Computed values

Calculations on Ru3Si2V (space group P4/mmm) with PBEsol yield a length of lattice vector a of 2.900 angstrom, a c of 8.959 angstrom, a density ρ of 9.045 g/cc, a mean NN distance of 2.510 angstrom and a shortest nearest-neighbor distance of 2.483 angstrom.
Calculations on Bi substituting for Sn (site 6 of 7) in Sn7Si9 (space group Pmm2) (1 in 14) with r2SCAN yield a length of lattice vector a of 4.186 angstrom, a b-axis lattice constant of 4.206 angstrom, a c of 23.95 angstrom, a doped-site bond distance d_avg, averaged over the 4 nearest neighbours of 2.807 angstrom and a relative variation of the volume per atom of 0.898 %.
Calculations on the point defect Ga_Au in AuCuSn (space group I4/mmm) (1 in 10) with r2SCAN yield a length of lattice vector a of 4.142 angstrom, a c of 12.67 angstrom, a doped-site bond distance d_avg, averaged over the 9 nearest neighbours of 2.771 angstrom and a relative variation of the volume per atom of 0.139 %.
Calculations on the point defect Pb_Ag in AgMnS4Ti (space group Imma) (1 in 4) with PBEsol yield a length of lattice vector a of 7.145 angstrom, a b-axis lattice constant of 7.212 angstrom, a c of 10.35 angstrom, a doped-site bond distance d_avg, averaged over the 4 nearest neighbours of 2.621 angstrom and a relative variation of the volume per atom of 4.271 %.
Calculations on V substituting for Zr (next to 6 S) in Zr3S4Se2 (space group P-3m1) (16.7% V) with r2SCAN+D3(BJ) yield a length of lattice vector a of 3.670 angstrom, a c of 17.58 angstrom, a doped-site bond distance d_avg, averaged over the 6 nearest neighbours of 2.443 angstrom and a relative variation of the volume per atom of -3.698 %.
With r2SCAN, we obtain for In2BiTe (space group Cmcm) a length of lattice vector a of 4.674 angstrom, a b-axis lattice constant of 18.29 angstrom, a c of 6.221 angstrom, a density ρ of 7.070 g/cc, a mean NN distance of 2.976 angstrom and a shortest nearest-neighbor distance of 2.913 angstrom.
Calculations on IrRu4 (space group R-3m) with r2SCAN yield a length of lattice vector a of 2.683 angstrom and a c of 32.92 angstrom.
Calculations on Rh substituting for Fe in Co2FeSi (space group Fm-3m) (1 in 8) with PBEsol yield a length of lattice vector a of 5.565 angstrom, a doped-site bond distance d_avg, averaged over the 8 nearest neighbours of 2.522 angstrom and a relative variation of the volume per atom of 0.822 %.
With r2SCAN, we obtain for the point defect Cl_N in NSSc4 (space group C2/m) (1 in 6) a length of lattice vector a of 11.02 angstrom, a b-axis lattice constant of 3.420 angstrom, a c of 6.056 angstrom, a doped-site bond distance d_avg, averaged over the 6 nearest neighbours of 2.529 angstrom and a relative variation of the volume per atom of 1.782 %.
Calculations on ThZn4 (space group I4/mmm) with r2SCAN yield a length of lattice vector a of 4.264 angstrom and a c of 10.16 angstrom. In the lab, ThZn4 (I4/mmm) shows a = 4.273, c = 10.359 Å (D13).
Calculations on Au4GeP10 (space group R3m) with r2SCAN yield a length of lattice vector a of 7.341 angstrom and a c of 18.24 angstrom.
Calculations on the point defect Fe_Zn in wurtzite zinc telluride (space group P63mc) (1 in 18) with r2SCAN yield a length of lattice vector a of 4.313 angstrom, a c of 7.100 angstrom, a doped-site bond distance d_avg, averaged over the 4 nearest neighbours of 2.638 angstrom and a relative variation of the volume per atom of 0.019 %.
Calculations on the point defect Zn_Al (site 5 of 5) in Al5CoCu3Ni (space group P4mm) (1 in 20) with r2SCAN yield a length of lattice vector a of 2.910 angstrom, a c of 14.57 angstrom, a doped-site bond distance d_avg, averaged over the 14 nearest neighbours of 2.686 angstrom and a relative variation of the volume per atom of -0.192 %.
With PBEsol, we obtain for CrCo2Ge (space group Fm-3m) a length of lattice vector a of 5.659 angstrom, a density ρ of 8.886 g/cc, a mean NN distance of 2.451 angstrom and a shortest nearest-neighbor distance of 2.451 angstrom.
With r2SCAN, we obtain for ZrCuSiAs-type AsLaOZn a length of lattice vector a of 4.091 angstrom and a c of 9.105 angstrom. When it is measured, a = 4.1, c = 9.07 Å.
Calculations on layered perovskite SRO214 (space group I4/mmm) with r2SCAN yield a length of lattice vector a of 3.850 angstrom and a c of 12.80 angstrom. Experimentally, Sr2RuO4 (I4/mmm) has a = 3.87, c = 12.74 Å (K2NiF4 type).
Calculations on BaCu3Pd2 (space group P6/mmm) with r2SCAN yield a length of lattice vector a of 5.411 angstrom and a c of 4.177 angstrom.
Calculations on Co12Nb2TaTi (space group R3m) with r2SCAN yield a length of lattice vector a of 5.072 angstrom and a c of 24.85 angstrom.
With r2SCAN, we obtain for Sc6ZnAl5 (space group Cmmm) a length of lattice vector a of 4.752 angstrom, a b-axis lattice constant of 14.26 angstrom and a c of 6.753 angstrom.
With r2SCAN, we obtain for Sb substituting for Fe in FeIr3 (space group Pm-3m) (1 in 8) a length of lattice vector a of 3.829 angstrom, a doped-site bond distance d_avg, averaged over the 12 nearest neighbours of 2.765 angstrom and a relative variation of the volume per atom of 1.453 %.
With r2SCAN, we obtain for Sn substituting for Al (site 1 of 2) in D022 NbAl3 (space group I4/mmm) (1 in 27) a length of lattice vector a of 3.853 angstrom, a c of 8.605 angstrom, a doped-site bond distance d_avg, averaged over the 12 nearest neighbours of 2.877 angstrom and a relative variation of the volume per atom of 1.313 %.
With PBEsol, we obtain for Ni4Ru (space group Immm) a length of lattice vector a of 2.511 angstrom, a b-axis lattice constant of 3.534 angstrom, a c of 12.38 angstrom, a density ρ of 10.15 g/cc, a mean NN distance of 2.449 angstrom and a shortest nearest-neighbor distance of 2.440 angstrom.
Calculations on S substituting for Cl (site 2 of 2) in RbCl (space group R3m) (12.5% S) with r2SCAN yield a length of lattice vector a of 4.623 angstrom, a c of 23.73 angstrom, a doped-site bond distance d_avg, averaged over the 6 nearest neighbours of 3.362 angstrom and a relative variation of the volume per atom of 1.358 %.
Calculations on a (001) film of AuSn4 (about 10 Å thick) with PBEsol yield a length of lattice vector a of 6.488 angstrom, a b-axis lattice constant of 11.77 angstrom, a mean NN distance of 2.776 angstrom and a separation of the outermost nuclei along the surface normal of 8.709 angstrom.
Calculations on the point defect As_Al in chalcopyrite copper aluminium disulphide (space group I-42d) (1 in 8) with r2SCAN yield a length of lattice vector a of 5.318 angstrom, a c of 10.57 angstrom, a doped-site bond distance d_avg, averaged over the 4 nearest neighbours of 2.470 angstrom and a relative variation of the volume per atom of 1.795 %.
Calculations on the point defect Cl_Te (next to 2 Be and 2 Zn) in BeTe4Zn3 (space group P-4m2) (1 in 16) with r2SCAN yield a length of lattice vector a of 4.222 angstrom, a c of 12.11 angstrom, a doped-site bond distance d_avg, averaged over the 4 nearest neighbours of 2.594 angstrom and a relative variation of the volume per atom of -0.257 %.
With r2SCAN, we obtain for Mg3CuZn2CdSi2 (space group Amm2) a length of lattice vector a of 4.064 angstrom, a b-axis lattice constant of 11.19 angstrom, a c of 6.791 angstrom, a density ρ of 4.689 g/cc, a mean NN distance of 2.599 angstrom and a mean separation ⟨d⟩ between magnesium and its 15 closest neighbors of 3.104 angstrom.
With r2SCAN, we obtain for the point defect Si_N (site 1 of 7) in AlGa6N7 (space group R3m) (14.3% Si) a length of lattice vector a of 3.202 angstrom, a c of 57.93 angstrom, a doped-site bond distance d_avg, averaged over the 4 nearest neighbours of 2.361 angstrom and a relative variation of the volume per atom of 8.992 %.
Calculations on the point defect Rh_S in indium(II) sulfide (InS) (space group Pnnm) (1 in 16) with r2SCAN yield a length of lattice vector a of 4.412 angstrom, a b-axis lattice constant of 10.73 angstrom, a c of 3.956 angstrom, a doped-site bond distance d_avg, averaged over the 3 nearest neighbours of 2.663 angstrom and a relative variation of the volume per atom of -5.798 %.
With r2SCAN+rVV10, we obtain for Sc2Se2Te (space group Cm) a length of lattice vector a of 6.797 angstrom, a b-axis lattice constant of 3.925 angstrom, a c of 9.926 angstrom, a density ρ of 4.836 g/cc, a mean NN distance of 2.736 angstrom and a mean separation ⟨d⟩ between selenium and its 3 closest neighbors of 2.729 angstrom.
Calculations on the point defect Ni_Ir in CrIr3 (space group Pm-3m) (8.33% Ni) with PBEsol yield a length of lattice vector a of 3.758 angstrom, a doped-site bond distance d_avg, averaged over the 12 nearest neighbours of 2.638 angstrom and a relative variation of the volume per atom of -1.476 %.
Calculations on the point defect Zr_La in CuGe2La2Ni (space group P-6m2) (1 in 8) with r2SCAN yield a length of lattice vector a of 4.192 angstrom, a c of 8.265 angstrom, a doped-site bond distance d_avg, averaged over the 12 nearest neighbours of 3.090 angstrom and a relative variation of the volume per atom of -3.416 %.